ordered SnS₀.₈Se₀.₂ (R3̄m), in the Pb₅S₄Se lattice by HISS+SOC → computed band gap 0.0 eV; vs lab value: SnS0.8Se0.2 (alloy, orthorhombic, Pnma): smallest direct gap = 1.2 eV (film, UV-Vis transmission)